Calculations on Ca2TeSO8 in P-4m2 with DFT (PBEsol) yield a ΔH_f of -1.91 eV per atom.

Calculations on B4N3P in Amm2 with r2SCAN meta-GGA yield a ΔH_f of -0.63 eV per atom.

Calculations on Sc3Au2Al2Zn2 in Cm with r2SCAN+SOC yield a ΔH_f of -0.67 eV per atom.

With DFT-LDA, we obtain for CrPt9Au2 in P4/mmm (remark: doubtful: it includes the strain energy of another functional's geometry) a ΔH_f of -0.03 eV per atom.

With r2SCAN+D3(BJ), we obtain for VSeTe in P-3m1 a ΔH_f of -0.59 eV per atom.

Calculations on B5N3As2 in Cm with r2SCAN+D3(BJ) (remark: doubtful: it includes the strain energy of another functional's geometry) yield a ΔH_f of -0.28 eV per atom.

Calculations on BiTe in P4/mmm with DFT (PBEsol) yield a ΔH_f of -0.07 eV per atom. Experiment gives BiTe (P-3m1) a formation enthalpy of -34 kJ/mol (298 K, EMF of concentration cells).

Calculations on Bi2Al2Te3S3 in Pm with r2SCAN+D3(BJ) yield a ΔH_f of -0.51 eV per atom.

With PET-OMat-S (machine-learned potential), we obtain for YFeB in P4/nmm a ΔH_f of -0.38 eV per atom.

With LAK, we obtain for Al2B4N3As3 in Amm2 (remark: doubtful: it includes the strain energy of another functional's geometry) a ΔH_f of -0.18 eV per atom.

With PBEsol+D3, we obtain for Na2BrI in P4/mmm a ΔH_f of -1.88 eV per atom.

Calculations on Ti5Ge2Si3 in P2/m with MACE-MPA-0 (machine-learned potential) yield a ΔH_f of -0.48 eV per atom.

With MACE-MPA-0 (machine-learned potential), we obtain for VMnFeZn in F-43m a ΔH_f of -0.06 eV per atom.

With r2SCAN+SOC, we obtain for Hf3Sn2 in P4/mbm a ΔH_f of -0.36 eV per atom.

Calculations on K2MnCl4Br2 in I4/mmm with MACE-MPA-0 (machine-learned potential) yield a ΔH_f of -1.47 eV per atom.

Calculations on Ni7Pb in P-6m2 with SevenNet-0 (machine-learned potential) yield a ΔH_f of 0.15 eV per atom.

With DFT (PBEsol), we obtain for KHg2Cl5 in Immm a ΔH_f of -0.91 eV per atom.

Calculations on BaB2O3F2 in P31m with HSE06 hybrid DFT (remark: doubtful: it includes the strain energy of another functional's geometry) yield a ΔH_f of -3.11 eV per atom.

Calculations on YbH4As2 in I4_1/amd with r2SCAN meta-GGA yield a ΔH_f of -0.29 eV per atom.

Calculations on Ta2MoCo9 in R3m with r2SCAN meta-GGA yield a ΔH_f of 0.00 eV per atom.

With r2SCAN meta-GGA, we obtain for Nb7Ge in I4/mmm a ΔH_f of -0.08 eV per atom.

Calculations on Ti2Ru in P-3m1 with DFT (PBEsol) yield a ΔH_f of -0.47 eV per atom.

Calculations on Sc4Sb2AsP in P-3m1 with SevenNet-0 (machine-learned potential) yield a ΔH_f of -1.23 eV per atom.

Calculations on Cu2Si3 in P-3m1 with SCAN (remark: doubtful: it includes the strain energy of another functional's geometry) yield a ΔH_f of 0.30 eV per atom.

With r2SCAN meta-GGA, we obtain for Cu2AuGaSe4 in I-42m a ΔH_f of -0.31 eV per atom.

Calculations on La4PtZn2Pd in Pmm2 with r2SCAN+rVV10 yield a ΔH_f of -0.64 eV per atom.

With r2SCAN meta-GGA, we obtain for CaRuC in P4/nmm a ΔH_f of 0.01 eV per atom.

Calculations on RbLi2BiCl6 in R-3 with r2SCAN meta-GGA yield a ΔH_f of -1.76 eV per atom.

With DFT-LDA, we obtain for Pt5Se8Te2 in P3m1 (remark: doubtful: it includes the strain energy of another functional's geometry) a ΔH_f of -0.31 eV per atom.

Calculations on YO2 in C2/m with DFT (PBEsol) yield a ΔH_f of -3.09 eV per atom.

Calculations on Ta4VW5 in P4/mmm with HSE06 hybrid DFT yield a ΔH_f of -0.08 eV per atom.

Calculations on CuGeNS in R3m with r2SCAN meta-GGA (remark: doubtful: two programs disagree under PBEsol) yield a ΔH_f of 0.65 eV per atom.